{"formula": "HfZrVO6", "sg": "P3m1", "xc": "SevenNet-0 (machine-learned potential)", "mean atomic volume [Å³ per atom]": 10.5}
{"formula": "rocksalt LiBr", "sg": "Fm-3m", "case": "at a pressure of 20 GPa", "xc": "PET-OMAD-S (machine-learned potential)", "mean atomic volume [Å³ per atom]": 14.3, "expt.": "LiBr (Fm-3m) at ambient pressure: volume = 20.81 Å³/atom (diffraction)"}
{"formula": "2H-SiC", "sg": "P63mc", "case": "biaxially strained by +2.4% in the (10-10) plane", "xc": "PET-MAD-S 1.6 (machine-learned potential)", "mean atomic volume [Å³ per atom]": 10.8, "expt.": "unstrained SiC (P63mc): volume = 10.34 Å³/atom (diffraction)"}
{"formula": "SrH2", "sg": "Fm-3m", "xc": "PBE", "mean atomic volume [Å³ per atom]": 16.8, "expt.": "SrH2 (Pnma): volume = 14.93 Å³/atom (293 K, diffraction)"}
{"formula": "Pt", "xc": "GFN1-xTB (tight binding)", "mean atomic volume [Å³ per atom]": 17.3, "expt.": "volume = 15.09 Å³/atom (diffraction)"}
{"formula": "CsF", "sg": "P63/mmc", "xc": "PET-OMat-S+D3(BJ) (machine-learned potential)", "mean atomic volume [Å³ per atom]": 33.1, "expt.": "CsF (Fm-3m): volume = 27.11 Å³/atom (diffraction)"}
{"formula": "L10 NiPt", "sg": "P4/mmm", "case": "no spin", "xc": "RPBE", "mean atomic volume [Å³ per atom]": 13.6}
{"formula": "ScPb2TaO6", "sg": "Pmm2", "xc": "PBEsol", "mean atomic volume [Å³ per atom]": 13.5}
{"formula": "MgCdZn2O4", "sg": "P3m1", "case": "ε_[11-20] = +2%, uniaxial", "xc": "PET-OMAD-S (machine-learned potential)", "mean atomic volume [Å³ per atom]": 12.9}
{"formula": "Ca2TiVO6", "sg": "P4/mmm", "case": "at 1.5 GPa", "xc": "CHGNet 0.3.0 (machine-learned potential)", "mean atomic volume [Å³ per atom]": 11.5}
{"formula": "W2O3S3", "sg": "Cmmm", "xc": "CHGNet 0.3.0 (machine-learned potential)", "mean atomic volume [Å³ per atom]": 20.1}
{"formula": "Li3SrScTe4", "sg": "P-43m", "xc": "SevenNet-0+D3(BJ) (machine-learned potential)", "mean atomic volume [Å³ per atom]": 32.8}